Computed values

Compound, Symmetry, Case, Functional, Remark, IP [eV], expt.
ordered Sn0.5Ge0.5O2, "Cmmm, orthorhombic", "(1 0 0) surface plane, 6.5 Å slab", PBEsol, -, 8.18, -
GaAl2N3, "P3m1, trigonal", "(11-20) surface plane, 9.4 Å slab", PBE+D3, -, 5.63, -
rutile SnO2, P42/mnm, "(001) surface, 8.0 Å film", PBE, -, 6.43, "SnO2 (rutile, P42/mnm): ionisation energy 8.5 eV"
AgCuS, "Cmcm, orthorhombic", "(1 0 0) surface plane, 5.8 Å slab", PBE, -, 5.44, -
Al2GeSiO7, "Cm, monoclinic", "(0 1 0) surface plane, 11.8 Å slab", PBEsol, -, 7.14, -
HInO2, "Pmn21, orthorhombic", "(1 0 0) surface plane, 10.0 Å slab", PBEsol, -, 6.49, -
Al3BAs4, "R3m, rhombohedral", "(11-20) surface plane, 9.6 Å slab", HSE06, -, 5.40, -
SnGe5, "Imm2, orthorhombic", "(0 1 0) surface plane, 12.4 Å film with H-terminated surfaces", PBE+D3(BJ), -, 4.18, -
PbCdSSe, P63mc, "(10-10) surface, 3.6 Å film", PBE, -, 5.11, -
ordered W0.5Mo0.5Se2, "Pmma, orthorhombic", "sheet, 1-layer-thick film", LDA, -, 5.56, -
InAl2N3, Cmc21, "(110) surface, 4.9 Å film", PBE0@PBE, -, 6.18, -
tetragonal ZrO2, -, "(1 0 0) surface plane, 7.2 Å slab", r²SCAN+rVV10, "doubtful: the cells may differ in a second way, such as a distortion that only some of them made, so their differences needn't come from the stated change", 6.33, -
KSn2AsBr2, P-6m2, "(11-20) surface, 8.3 Å film", BLYP, -, 3.84, -
YScN2, "P4/nmm, tetragonal", "(1 0 0) surface plane, 6.7 Å slab", PBE, -, 3.13, -
SiH, "P-3m1, trigonal", "sheet, 3-layer", PBE0@PBE, -, 5.87, -
Sc2TiSiO7, "Cm, monoclinic", "(0 1 0) surface plane, 13.0 Å slab", PBEsol, -, 6.30, -
CsHClF, "Ima2, orthorhombic", "(0 1 0) surface plane, 3.4 Å slab", HSE06, -, 7.53, -
MgGeN2, P3m1, "(11-20) surface, 9.6 Å film", HSE06@PBE, -, 5.73, -
InGaAlN3, "P21, monoclinic", "(0 0 1) surface plane, 9.8 Å slab", PBEsol, -, 6.15, -
MoS2, -, sheet, PBE, -, 5.94, -
HfO2, "P42/nmc, tetragonal", "(1 0 0) surface plane, 12.6 Å slab", PBE, -, 5.47, -
ordered Hg0.5Zn0.5S0.5Se0.5, "R3m, rhombohedral", "(11-20) surface plane, 4.1 Å slab", PBEsol, -, 5.73, -
rock-salt NaBr, Fm-3m, "(110) surface, 8.5 Å film", SCAN, -, 6.39, -
BaTe, -, "(110) film, t ≈ 10 Å, outermost Ba atoms replaced with Pb", HSE06@PBE, -, 5.61, -